Simulation summary

Calculations on rhodochrosite (MnCO3) (R-3c) (-1.5% biaxial strain in the (10-10) plane) with r2SCAN meta-GGA yield a unit-cell parameter c of 15.28 Å, a density of 3.805 g/cc, a mean nearest-neighbour (NN) spacing of 1.463 Å, a minimum first-shell distance around C of 1.290 Å, a longest C bond length in the first coordination shell of 1.291 Å and a lattice strain perpendicular to the (10-10) planes of 1.281 %. In experiments on unstrained MnCO3 (R-3c), a = 4.773, c = 15.642 Å (295 K, diffraction). In experiments on unstrained MnCO3 (hexagonal, R-3c), the density is 3.7 g/cm³ (298 K).

With DFT (PBEsol), we obtain for B6P (R-3m) (+1% biaxial strain in the (10-10) plane) a unit-cell parameter c of 11.91 Å, a density of 2.580 g/cc, a mean nearest-neighbour (NN) spacing of 1.770 Å, a minimum first-shell distance around P of 1.909 Å, a longest P bond length in the first coordination shell of 1.921 Å and a lattice strain perpendicular to the (10-10) planes of -0.353 %. When unstrained B6P (rhombohedral, R-3m) is measured, a = 5.992, c = 11.861 Å (ceramic, hexagonal setting, powder X-ray diffraction). When unstrained B6P (boron carbide type, R-3m) is measured, the density is 2.597 g/cm³ (300 K, X-ray).

Calculations on ordered CoGe₀.₂₅Si₀.₇₅ (R3, no. 146) (+2% uniaxial strain parallel to [11-20]) with DFT (PBE) yield a unit-cell parameter c of 7.777 Å, a density of 7.132 g/cc, a mean nearest-neighbour (NN) spacing of 2.335 Å, a minimum first-shell distance around Co of 2.316 Å, a longest Co bond length in the first coordination shell of 2.835 Å and an average Poisson strain of -0.535 %.

Calculations on Nb₂Hf₂CN₃ (I4/mmm, no. 139) (pressurized to 10 GPa) with r2SCAN meta-GGA (remark: doubtful) yield a unit-cell parameter c of 8.885 Å and a density of 11.28 g/cc.

With DFT (PBEsol), we obtain for ZnCu₂GeSe₄ (I-4, no. 82) (-2% uniaxial strain parallel to [110]) a unit-cell parameter c of 11.21 Å, a density of 5.655 g/cc, a mean nearest-neighbour (NN) spacing of 2.385 Å, a minimum first-shell distance around Zn of 2.430 Å, a longest Zn bond length in the first coordination shell of 2.436 Å and an average Poisson strain of 0.620 %. Experimentally, unstrained ZnCu2GeSe4 (kesterite, I-4) has a = 5.603, c = 11.045 Å. Experimentally, unstrained ZnCu2GeSe4 (stannite, I-42m) has a density of 5.52 g/cm³ (X-ray).

With DFT (PBEsol), we obtain for NiCoSi₄ (R-3m, no. 166) (+0.5% uniaxial strain parallel to [1-100]) a unit-cell parameter c of 37.02 Å, a density of 5.015 g/cc, a mean nearest-neighbour (NN) spacing of 2.281 Å, a minimum first-shell distance around Ni of 2.301 Å, a longest Ni bond length in the first coordination shell of 2.391 Å and an average Poisson strain of -0.142 %.

Calculations on Mg6ZnO7 (R-3m) (-0.5% biaxial strain in the (11-20) plane) with DFT (PBE) yield a unit-cell parameter c of 51.37 Å, a density of 3.996 g/cc, a mean nearest-neighbour (NN) spacing of 2.115 Å, a minimum first-shell distance around O of 2.101 Å, a longest O bond length in the first coordination shell of 2.161 Å and a lattice strain perpendicular to the (11-20) planes of 0.240 %.

Calculations on Ga2NAs (P3m1) (-1% biaxial strain in the (10-10) plane) with DFT (PBE) yield a unit-cell parameter c of 6.037 Å, a density of 5.513 g/cc, a mean nearest-neighbour (NN) spacing of 2.106 Å, a minimum first-shell distance around Ga of 1.962 Å, a longest Ga bond length in the first coordination shell of 2.181 Å and a lattice strain perpendicular to the (10-10) planes of 0.875 %.

With r2SCAN meta-GGA, we obtain for NbTaC (P3m1, no. 156) (+4.5% equibiaxial strain in (10-10)) a unit-cell parameter c of 15.56 Å, a density of 10.71 g/cc, a mean nearest-neighbour (NN) spacing of 2.166 Å, a minimum first-shell distance around Nb of 2.183 Å, a longest Nb bond length in the first coordination shell of 2.268 Å and a lattice strain perpendicular to the (10-10) planes of -3.079 %.

Calculations on KFe2As2 (I4/mmm) (+0.5% uniaxial strain along [100]) with DFT (PBEsol) yield a unit-cell parameter c of 13.83 Å, a density of 5.291 g/cc, a mean nearest-neighbour (NN) spacing of 2.512 Å, a minimum first-shell distance around K of 3.335 Å, a longest K bond length in the first coordination shell of 3.927 Å and an average Poisson strain of -0.198 %. In the lab, unstrained KFe2As2 (I4/mmm) shows c = 13.861 Å.

With DFT (PBEsol), we obtain for Ni₃S₂ (R32, no. 155) (-0.8% uniaxial strain parallel to [11-20]) a unit-cell parameter c of 7.012 Å, a density of 6.225 g/cc, a mean nearest-neighbour (NN) spacing of 2.210 Å, a minimum first-shell distance around Ni of 2.209 Å, a longest Ni bond length in the first coordination shell of 2.499 Å and an average Poisson strain of 0.273 %. Experimentally, unstrained Ni3S2 (heazelwoodite, rhombohedral, R32) has a = 5.746, c = 7.134 Å. Experimentally, unstrained Ni3S2 (heazlewoodite, R32) has a density of 5.82 g/cm³ (directly measured, natural mineral).

Calculations on ScAuSSe (P3m1, no. 156) with PBE+D3(BJ) (remark: doubtful) yield a unit-cell parameter c of 6.116 Å.